Calculated properties

formula; space group; case; method; work function [eV]; experiment
ordered Ta0.5Nb0.5 (100); P21/m; 11.2 Å film; GGA-PBEsol; 4.02; -
orthorhombic palladium diselenide (100); -; 12.6 Å film; r2SCAN meta-GGA; 5.08; PdSe2 (puckered pentagonal layered, Pbca): work function 4.88 eV (film, 20 layers, Kelvin probe force microscopy)
orthorhombic zirconium ruthenium phosphide (010); -; 7.7 Å film; DFT-LDA; 4.40; -
PdNiSi2 (001); P21; 9.3 Å film; GGA-PBE; 4.67; -